Compound & Space group & Case & Functional & Remark & Cell volume per atom [Å³/atom] & measured \\
\hline
Cr2OTeBr2 & Pmm2 & - & rev-vdW-DF2 & - & 24 & - \\
Nb2SC MAX phase & P63/mmc & - & DFT-PBEsol & - & 13 & - \\
zirconium disilicide & Fddd & - & DFT-r2SCAN & - & 17 & ZrSi2 (Cmcm): volume 16.79 Å³/atom (diffraction) \\
RbHgH₃ & Pm3̄m & - & PET-MAD-S 1.6 (machine-learned potential) & - & 14 & - \\
BaNiS₂ & P4/nmm & ε_[001] = +2%, uniaxial & DFT-r2SCAN & - & 22 & unstrained BaNiS2 (P4/nmm): volume 21.82 Å³/atom (diffraction) \\
Be₃Ga & P6̄m2 & - & DFT-r2SCAN & - & 11 & - \\
K₄AlTaCl₁₂ & R3̄m & - & DFT-PBEsol & - & 26 & - \\
Ti₂TaMoAl₁₂ & P4/mmm & - & EAM (force field) & doubtful: it relaxed to a cell whose proportions differ from the given one's by over 8% & 17 & - \\